DFT results

Calculations on hexagonal ReB₂ (+1% [0001] uniaxial strain) with PET-OMAD-S (machine-learned potential) yield a volume per atom of 9 Å³ per atom. In the lab, unstrained ReB2 (P63/mmc) shows a volume of 9.08 Å³/atom (diffraction).

Calculations on rutile GeO₂ in P4₂/mnm, #136 (under 4 GPa) with PBEsol yield a volumetric strain of -1.685 %.

Calculations on zinc-blende BP in F-43m, #216 (-2.4% [111] uniaxial strain) with PET-OMat-S (machine-learned potential) yield a volume per atom of 12 Å³ per atom. Experiment gives unstrained BP (F-43m) a volume of 11.77 Å³/atom (diffraction).

Calculations on antifluorite Li₂O with PBEsol yield a unit cell dimension a of 4.577 Å, a density ρ of 2.070 g/cm3, a mean nearest-neighbour distance of 1.982 Å, a minimum first-shell coordination distance d_min of Li of 1.982 Å and a distance from lithium to the furthest atom in its first coordination sphere of 1.982 Å. Experimentally, it has a = 4.628 Å (antifluorite) and a density of 2013 kg/m³ (298 K).

With PBEsol, we obtain for CaPd₂P₂ in I4/mmm, #139 (remark: without LO-TO splitting) a top zone-centre optical mode of 449 1/cm.

With PET-OMAD-S (machine-learned potential), we obtain for ordered AlSb₀.₅As₀.₅ in P-4m2, #115 a volume per atom of 26 Å³ per atom.

Calculations on AlB2-type YB₂ with PET-OMAD-S (machine-learned potential) yield a compression modulus of 154 GPa.

With PET-OMAD-S (machine-learned potential), we obtain for AgAlSi in P4/nmm, #129 an elastic stiffness constant C11 of 115.0 GPa, an elastic stiffness constant C12 of 69.28 GPa, an elastic stiffness constant C13 of 65.96 GPa, an elastic stiffness constant C33 of 144.3 GPa and an elastic stiffness constant C44 of -9.68 GPa.

Calculations on α-B in R-3m, #166 (-0.8% isotropic strain within the (10-10) plane) with r2SCAN (remark: doubtful) yield an electron effective mass of 0.70 m_0. In the lab, unstrained B (β-rhombohedral, R-3m) shows an electron mass of 4.5 m_e.

With LDA, we obtain for NiRuAl₂ in P4/mmm, #123 an elastic stiffness constant C13 of 139.0 GPa, an elastic stiffness constant C33 of 356.2 GPa, an elastic stiffness constant C44 of 125.3 GPa, a Poisson's ratio ν_H in the Hill approximation of 0.264, a v_L (polycrystal) of 7.082 km s⁻¹ and a transverse wave speed c_T in a polycrystalline solid of 4.013 km s⁻¹.

Calculations on HfCl₂ in Fm-3m, #225 with r2SCAN yield a formation enthalpy of -0.9 eV per atom.

Calculations on wurtzite SiC (-1.6% isotropic strain within the (11-20) plane) with r²SCAN+D4 yield a calculated energy band gap of 2.6 eV. In the lab, unstrained SiC (2H, P63mc) shows a band gap of 3.3 eV (298 K, indirect, approximate).